Calculated properties

D022 TaPd3 (I4/mmm) / RPBE / cell volume per atom: 15.9 A^3/atom [expt.: volume 15.01 Å³/atom (diffraction)]
rhombohedral indium(II) selenide / PBEsol / cell volume per atom: 29.3 A^3/atom
Heusler AlTiNi$_2$ / r2SCAN / E$_{coh}$: 5.02 eV/atom
α-BeH2 (Ibam) / AM05, Reuss's bound, as under hydrostatic pressure / incompressibility: 22 GPa